Computed values

- Heusler MnRh2Ge (110) surface, 8.5 Å thick layer: r2SCAN meta-GGA work function 4.68 eV
- WS2, vanadium incorporated on the W sublattice in a sheet, 25% V-doped: DFT (PBEsol) work function 5.76 eV
- vulcanite CuTe, isolated sheet, layer count 1: DFT-LDA work function 4.69 eV
- Li4CaN2 (110) surface in I41/amd, tetragonal, 6.6 Å thick layer: DFT (PBEsol) work function 3.32 eV
- TiTaGe2 in Amm2, (010) surface, 8.9 Å film: DFT-LDA work function 4.01 eV
- NaMo3S3 (0001) surface in P63/m, hexagonal, 6.6 Å thick layer: DFT-LDA work function 4.50 eV
- ZrN, (10-10)-cut slab, approximately 8 Å thick, with Hf on the outermost Zr sites: DFT (PBEsol) work function 3.72 eV
- BiVP2Br2 in Pm, monoclinic, isolated sheet, layer count 1: r2SCAN meta-GGA (remark: doubtful) work function 5.89 eV
- NbWMoSi6 (100) surface in Fmm2, orthorhombic, 4.6 Å thick layer: DFT (PBEsol) work function 4.27 eV
- C in Fmmm, orthorhombic, isolated sheet, 3 ML: rSCAN work function 4.37 eV; vs measured: C (graphene, P63/mmc): work function 4.34 eV (monolayer, film)
- Mg2Cu (010) surface in Fddd, orthorhombic, 6.7 Å thick layer: DFT (PBEsol) work function 3.75 eV
- TaMoTe3Se, isolated sheet: r2SCAN meta-GGA (remark: doubtful) work function 5.30 eV
- CoNiCu (11-20) surface in P3m1, trigonal, 6.2 Å thick layer: DFT (PBEsol) work function 4.56 eV
- CoNiSi in Pnma, (010) surface, 7.3 Å film: DFT (PBE) work function 4.85 eV
- α-Ti (0001) surface, 4.6 Å thick layer: DFT (PBEsol) work function 4.33 eV; vs measured: work function 4.45 eV ((0001) face)
- ZrSnS2Se2 in Pm, monoclinic, isolated sheet, 3 ML: PBE+D3(BJ) (remark: doubtful) work function 6.00 eV
- ScAu2In, (110) film, about 7 Å thick, with Ag for the outermost Au: DFT-LDA work function 4.48 eV
- ordered InP0.5Sb0.5 (11-20) surface in R-3m, rhombohedral, 4.0 Å thick layer: DFT (PBEsol) work function 4.74 eV
- NbMo (100) surface in P2/m, monoclinic, 9.3 Å thick layer: DFT (PBE) work function 3.72 eV
- AgCrTe2 (11-20) surface in P-3m1, trigonal, 6.3 Å thick layer: HSE06 hybrid DFT (remark: doubtful: this k-mesh is coarse for a metal) work function 5.08 eV
- CuNiAl in I4mm, (100) surface, 5.9 Å film: DFT (PBEsol) work function 4.39 eV
- InLiO, (110)-cut slab, ~9 Å thick, indexed on the ordered crystal's axes, outermost In replaced by Tl: DFT (PBE) (remark: doubtful) work function 4.15 eV
- L11 PtAg in R-3m, (10-10) surface, 6.5 Å film: DFT (PBEsol) work function 5.17 eV
- tetragonal GeAs (100) surface, 16.8 Å thick layer: r2SCAN meta-GGA work function 4.99 eV
- epsilon-Ti2N (001) surface in P42/mnm, tetragonal, 9.1 Å thick layer: DFT (PBE) work function 3.16 eV
- TiRhCoAl in P4mm, (110) surface, 6.4 Å film: DFT (PBE) work function 4.64 eV
- L10 NiFe (110) surface, 8.7 Å thick layer: r2SCAN meta-GGA work function 4.58 eV
- CaCo2As2 (101) surface in I4/mmm, tetragonal, 3.7 Å thick layer: DFT (PBEsol) work function 4.55 eV
- LiZn, (001)-cut slab, approximately 7 Å thick: WC work function 3.37 eV
- FeNiB2 (010) surface in Pmn21, orthorhombic, 10.2 Å thick layer: revPBE work function 4.05 eV
- Pt (001) surface, 5.9 Å thick layer: DFT (PBE) work function 5.70 eV; vs measured: Pt (fcc, Fm-3m): work function 5.65 eV (polycrystal)
- Zr, (11-20)-cut slab, approximately 8 Å thick: r2SCAN meta-GGA work function 3.07 eV